crystal	symmetry	system	experiment	theory	remark	volume [Å³ per atom]
FeBe3	P4/mmm	-0.8% uniaxial strain along [110]	-	r2SCAN	not the ground state	8
InTaO4	Cmmm	-	InTaO4 (P2/c): volume 11.98 Å³/atom (diffraction)	r2SCAN+D3(BJ)-ATM	-	12
LiCa₂NTe	P4/mmm	-	-	PET-MAD-S 1.6+D3(BJ) (machine-learned potential)	-	20
SrB2C2	I4/mcm	-	-	PET-OMAD-S (machine-learned potential)	-	12
Sc₃C₂	R3̄c	-	-	PET-OMAD-S (machine-learned potential)	-	15
NbAsP	C2/m	-	-	HSE06	-	17
Zr2CuB2	Cmmm	-	-	PBEsol	-	13
LiTlS	P4/nmm	-	-	vdW-DF2	-	25
Ta2NbV3Mn6	Cmmm	-	-	HSE06	-	13
rock-salt GaN	Fm-3m	+4.5% biaxial strain in the (110) plane	unstrained GaN (P63mc): volume 11.52 Å³/atom (diffraction)	GFN1-xTB (tight binding)	-	12
Ni₈Sn	I4/mmm	ε_biax = +3% in the (001) plane	-	SevenNet-l3i5 (machine-learned potential)	-	12
CaScSe₂	R3̄m	-	-	rVV10	-	23
Ag₂Zn₃	R3̄m	-	-	HSE06	-	16
Na₂MoOBr₅	I4mm	-	-	r2SCAN	not the ground state; doubtful: it relaxed to a cell whose proportions differ from the given one's by over 8%	32
Cu2SiS3	Cmc21	+0.75% biaxial strain in the (010) plane	-	PBEsol	-	17
MnFeSi₈	Cmmm	-	-	BEEF-vdW	-	14
Ca₄ZnAg	I422	-	-	HSE06	-	32
Pt₄Ni₃PdSi₄	I4̄2m	-	-	PET-OMat-S (machine-learned potential)	-	13
B₂Ga₂Al₃Sb₇	R3m	-	-	r2SCAN	-	26
Ta₂NbRe	Fm3̄m	-	-	PBEsol	-	17
InGa6As5Sb2	Imm2	-1% biaxial strain in the (001) plane	-	HSEsol	-	24
CaC2N2Se2	C2/c	+1.2% uniaxial strain along [010]	-	optPBE-vdW	-	19
Sn₂Si₃Ge₃	Pm	-	-	HSE06	-	24
tetragonal BaO2	I4/mmm	-	volume 16.33 Å³/atom (diffraction)	MACE-MPA-0+D3(BJ) (machine-learned potential)	-	17